DFT results

Task: estimate the r2SCAN+rVV10 result for RhSc6NaI12 (R-3).
Answer: max. atomic moment 0.18 μB

Task: estimate the r2SCAN+D4 result for Ga6ThTe8 (P63/mmc).
Answer: shear modulus G 12 GPa and E 31 GPa

Q: What does r2SCAN meta-GGA give for TlTi16Hf8C16S12 (P-6m2)?
A: The density is 6.33 g/cm^3, the energy relative to competing phases is 87 meV atom⁻¹, the E_coh is 6.61 eV per atom and the DOS(EF) is 0.42 per eV per atom.

Task: estimate the r2SCAN meta-GGA result for AlNaSe2 (I-42d).
Answer: V/N 26.2 Å³/atom
In experiments on AlNaSe2 (C2/c), the volume is 24.88 Å³/atom (diffraction).

Task: estimate the r2SCAN meta-GGA result for HgTa3Ti (P4/nmm).
Answer: density 14.35 g/cm^3, energy relative to competing phases 28 meV atom⁻¹, E_coh 5.83 eV per atom and DOS(EF) 0.89 per eV per atom

Task: estimate the an estimate of Ce³⁺'s light (r2SCAN+U ΔSCF and a learned potential's force constants) result for Ca2SiS4 (Pnma) (site: Ca1).
Answer: Ce(III) luminescence Stokes shift (est.) 0.30 eV and estimated spectral width of each of the two luminescence bands of trivalent cerium at 300 K 215 meV

Q: What does r2SCAN meta-GGA give for Li10Lu10O19 (C2)?
A: The bulk modulus B0 is 106 GPa.

Q: What does r2SCAN meta-GGA give for MoNb11Ga3MnO36(1-10) (P1)?
A: The E_surf is 0.69 J/m².

Q: What does r2SCAN meta-GGA give for the (31-2) surface of ScHf8TiN12 (Cm)?
A: The E_surf is 1.93 J/m².

Task: estimate the r2SCAN meta-GGA result for Sn2Ga4Cu3Ni8Ge2 (Pm).
Answer: heat of formation -0.22 eV per atom

Task: estimate the r2SCAN meta-GGA result for BeSiN2 (Pmc21).
Answer: heat of formation -1.40 eV per atom

Task: estimate the r2SCAN meta-GGA result for Th5Si3 (P63/mcm).
Answer: net magnetization 0.00 μB per atom